Computed values

## ZnTlGaO4 (R3m, No. 160)
PBEsol results
computed energy gap: 0.42 eV

## Bi3SbTe6 (Pm), sheet, 1 layer
r2SCAN+D3(BJ) results
computed energy gap: 1.14 eV

## 2H delafossite copper gallium oxide(10-10) surface, slab thickness = 7.6 Å
B3LYP+D4 results
computed energy gap: 2.48 eV
experiment: bulk CuGaO2 (phase not stated): optical gap 3.6 eV (direct absorption edge, at F and L points)

## Pt2Si3(0001) surface (P63/mmc, No. 194), slab thickness = 18.0 Å
PW91 results
computed energy gap: 0.00 eV

## ScVSi2(010) surface (Pmc21, No. 26), slab thickness = 15.1 Å
LDA results
computed energy gap: 0.00 eV

## AlGaAs2 (P3m1, No. 156)
HSE06@PBE results
computed energy gap: 1.42 eV

## Ti2VFe3 (P-3m1, No. 164)
WC results
computed energy gap: 0.00 eV

## IrNiSi2(010) surface (Pmc21, No. 26), slab thickness = 12.0 Å
r²SCAN results
computed energy gap: 0.00 eV

## In3Ga3S2Se4 (Cm, No. 8), two-dimensional structure, 1 ML
HSE06@PBE results
computed energy gap: 2.42 eV

## cubic BAs (F-43m), (110) surface, 15.3 Å film
HSE06@PBE results
computed energy gap: 1.08 eV
experiment: BAs (cubic, F-43m): band gap 2.1 eV (single crystal, (110) face, approximate, interior of cleaved surface, p-type, possible tip-induced band bending, scanning tunnelling spectroscopy)

## ZnCdO2 (P4/mmm, No. 123)
LDA results
computed energy gap: 0.00 eV

## Sc3InN4 (P4/mmm, No. 123)
r2SCAN+D3(BJ)-ATM results
computed energy gap: 0.71 eV

## Cd3Mg2ZnS4Se2 (P3m1, No. 156)
HSE06 results
computed energy gap: 2.51 eV

## WMoSTe3 (Pmc21), sheet, 2 layers
PBE0@PBE results
computed energy gap: 1.83 eV

## 1T-SnSSe
PBE0@PBE results
computed energy gap: 2.29 eV
experiment: SnSSe (alloy, P-3m1): band gap 1.59 eV (nanostructure, diffuse reflectance)

## GeSi2N4 (P21/m, No. 11)
HSE06@PBE results
computed energy gap: 4.86 eV